We ran r2SCAN+rVV10 on BaAg4S3 [P1, no. 1] and found that its V/N is 22 Å³ per atom.

We ran DFT (r2SCAN) on Cu3FeSe4 [P-43m, no. 215] and found that its V/N is 21 Å³ per atom.

When MgAs2O6 [P-31m] is calculated with DFT (r2SCAN), the V/N is 10 Å³ per atom.

When LiPa9 [C2/m, no. 12] is calculated with DFT (r2SCAN), the V/N is 24 Å³ per atom.

When Ir2AgZn2B2 [I4/mmm] is calculated with DFT (r2SCAN), the V/N is 12 Å³ per atom.

Experiment gives GeSe (Pnma) a volume of 22.91 Å³/atom (diffraction). We ran r2SCAN+D4 on GeSe [R-3m, no. 166] and found that its V/N is 24 Å³ per atom.

We ran r2SCAN+rVV10 on Pd3HgH [Pm-3m, no. 221] and found that its V/N is 13 Å³ per atom.

When Ba3Al2SiO8 [P3m1, no. 156] is calculated with DFT (r2SCAN), the V/N is 14 Å³ per atom.

As measured, V5Si3 (I4/mcm) has a volume of 13.21 Å³/atom (diffraction). We ran DFT (r2SCAN) on Mn5Si3-type V5Si3 and found that its V/N is 13 Å³ per atom.

We ran DFT (r2SCAN) on Ba2Be4Al2O9 [P-62c] and found that its V/N is 11 Å³ per atom.

When Cu2GaAl2 [P-3m1] is calculated with DFT (r2SCAN), the V/N is 15 Å³ per atom.

In the lab, YCo3B2 (P6/mmm) shows a volume of 11.11 Å³/atom (diffraction). When YCo3B2 [P6/mmm, no. 191] is calculated with DFT (r2SCAN), the V/N is 11 Å³ per atom.

We ran DFT (r2SCAN) on Y3Nb2Si3 [P63/mcm, no. 193] and found that its V/N is 20 Å³ per atom.

We ran DFT (r2SCAN) on La7Sn3C2 [I4/mmm, no. 139] and found that its V/N is 30 Å³ per atom.

We ran r2SCAN+rVV10 on Rh4Hg2B3 [Pmm2, no. 25] and found that its V/N is 13 Å³ per atom.

When KHgSnF7 [P-31c, no. 163] is calculated with DFT (r2SCAN), the V/N is 15 Å³ per atom.

As measured, BaMg2Sb2 (P-3m1) has a volume of 31.92 Å³/atom (diffraction). We ran hybrid DFT (HSE06) on BaMg2Sb2 [P-3m1, no. 164] and found that its V/N is 32 Å³ per atom.

We ran DFT (r2SCAN) on DyLuS3 [Pnma, no. 62] and found that its V/N is 21 Å³ per atom.

In experiments on Cu5Sn2S7 (C2), the volume is 19.59 Å³/atom (293 K, diffraction). We ran DFT (r2SCAN) on Cu5Sn2S7 [C2, no. 5] and found that its V/N is 20 Å³ per atom.

We ran DFT-PBEsol on Zr3Cu2As2Te2 [P-3m1, no. 164] and found that its V/N is 20 Å³ per atom.

We ran r2SCAN+rVV10 on NaBaAs [P4/nmm, no. 129] and found that its V/N is 30 Å³ per atom.

We ran DFT (r2SCAN) on ScPS [Cmcm] and found that its V/N is 19 Å³ per atom.

We ran DFT (r2SCAN) on La3CuGaS7 [P63, no. 173] and found that its V/N is 23 Å³ per atom.

Measurements on BiSbO4 (C2/c) find a volume of 12.86 Å³/atom (293 K, diffraction). When kyawthuite (BiSbO4) is calculated with optB86b-vdW, the V/N is 13 Å³ per atom.